Computed values

Task: estimate the revTPSS result for K2HgBiF6 [Fm-3m] (on the lattice of Rb2HgBiF6).
Answer: density of states at the Fermi level 0.324 states/eV per atom

Q: What does WC give for trigonal Ga₂AsSb [P3m1] (on the lattice of Al2AsSb) (remark: without LO-TO splitting)?
A: The top optical phonon is 250 cm⁻¹.

Task: estimate the GGA-PBEsol result for InGaAlSb3 [Imm2] (-0.5% uniaxial strain along [001]).
Answer: lowest optical phonon at the zone centre (negative if imaginary) 41.01 cm⁻¹

Q: What does SevenNet-l3i5 (machine-learned potential) give for tetragonal SnPbY₆ [P4/mmm] (remark: without LO-TO splitting)?
A: The top optical phonon is 137 cm⁻¹.

Q: What does r²SCAN give for antifluorite Be₂Si (-1% biaxial strain in the (001) plane)?
A: The density of states within about 0.2 eV of the Fermi level is 0.119 states/eV per atom, the energy relative to the unstrained cell is 1.107 meV/atom and the mean in-plane stress, positive in tension is -1.553 GPa.

Q: What does GGA-PBE give for Sc2MnFeO6 [Fm-3m]?
A: The density is 4.801 g/cm³, the mean distance to the nearest neighbour is 2.010 Å, the lattice constant a is 7.432 Å and the mean distance from the Sc site to its 12 nearest neighbours is 2.628 Å.

Q: What does PBE+U give for trigonal NiCdNaF₆ [P3̄1c]?
A: The volume is 13.4 Å³ per atom.

Task: estimate the SevenNet-0 (machine-learned potential) result for cubic FeMgCaH₆ [F4̄3m].
Answer: energy of formation -0.46 eV per atom

Q: What does GGA-PBEsol give for tetrataenite (FeNi)?
A: The lattice constant a is 2.467 Å, the lattice constant c is 3.534 Å, the density is 8.844 g/cm³ and the mean distance to the nearest neighbour is 2.467 Å.
Experiment gives FeNi (P4/mmm) a = 2.533, c = 3.582 Å (tetrataenite, X-ray diffraction). Experiment gives FeNi (tetrataenite, P4/mmm) a density of 8.28 g/cm³.

Q: What does PBE+U give for orthorhombic GaCu₂Gd₂ [Cmce]?
A: The largest spin moment on one atom is 7.030 μB.

Task: estimate the GGA-PBE result for monoclinic Sn₂Co₂MgS₂ [C2/m] (-1.5% biaxial strain in the (001) plane).
Answer: lattice constant a 9.276 Å, lattice constant b 5.590 Å, lattice constant c 5.596 Å, density 6.056 g/cm³, mean distance to the nearest neighbour 2.405 Å and shortest distance from Sn to its first shell of neighbours 2.708 Å

Q: What does GW (G0W0 from PBEsol) give for cubic Ga₃AlP₄ [P4̄3m] (+1.2% biaxial strain in the (001) plane)?
A: The theoretical band gap is 1.85 eV.

Q: What does r²SCAN give for wurtzite SiGe [P63mc] (+2% uniaxial strain along [1-100])?
A: The energy relative to the unstrained cell is 4.335 meV/atom and the uniaxial stress, positive in tension is 3.246 GPa.

Q: What does HSE06@PBE give for trigonal ZnCd₄MgS₆ [P3m1] (+2.4% biaxial strain in the (10-10) plane, other dimensions held)?
A: The theoretical smallest direct gap is 2.121 eV.

Q: What does GGA-PBEsol give for orthorhombic Hg₄SeTe₂S [Aem2] (-2.25% biaxial strain in the (001) plane)?
A: The lattice constant a is 8.676 Å, the lattice constant b is 8.652 Å, the lattice constant c is 12.92 Å, the density is 8.002 g/cm³, the mean distance to the nearest neighbour is 2.637 Å and the shortest distance from Te to its first shell of neighbours is 2.790 Å.

Q: What does DFT-LDA give for hexagonal SiSn [P6₃mc]?
A: The energy relative to the Pmm2 structure is 6.04 meV/atom.

Q: What does GGA-PBEsol give for Ta2Ru2RhCo3 [C2/m]?
A: The energy of formation is -0.24 eV per atom.

Task: estimate the HSE06@PBE result for orthorhombic Nb₂O₅ [Pmm2].
Answer: theoretical smallest direct gap 3.958 eV
In the lab, Nb2O5 (orthorhombic, Pbam) shows a band gap of 3.5 eV.

Q: What does PBE+U give for tetragonal AlFeBi₂O₆ [P4/mmm] (at 6 GPa)?
A: The density of states within about 0.2 eV of the Fermi level is 0.044 states/eV per atom and the spin polarisation near the Fermi level is 40.34 %.

Task: estimate the DFT-LDA result for tetragonal FeNi₂Co [P4/mmm].
Answer: net moment 1.38 μB per atom

Task: estimate the PBE0@PBE result for trigonal SnZr₂SrBa₂O₉ [P3m1] (+2% biaxial strain in the (0001) plane, other dimensions held).
Answer: theoretical band gap 6.29 eV

Task: estimate the GGA-PBE result for trigonal Al₂MgCGe [P3m1] (-2.4% uniaxial strain along [0001]).
Answer: density of states within about 0.2 eV of the Fermi level 0.174 states/eV per atom, energy relative to the unstrained cell 2.859 meV/atom and uniaxial stress, positive in tension -2.459 GPa

Task: estimate the GGA-PBEsol result for rhombohedral Cs₆OCl₄ [R3̄c] (+1.6% uniaxial strain along [11-20]).
Answer: lattice constant a 13.13 Å, lattice constant c 16.47 Å, density 3.831 g/cm³, mean distance to the nearest neighbour 3.054 Å, shortest distance from O to its first shell of neighbours 2.811 Å and longest distance from O to its first shell of neighbours 2.825 Å
In experiments on unstrained Cs6OCl4 (R-3c), a = 13.247, c = 16.58 Å (diffraction).

Q: What does GGA-PBEsol give for hexagonal RuTa₂N₃ [P6̄2m]?
A: The density of states within about 0.2 eV of the Fermi level is 0.421 states/eV per atom.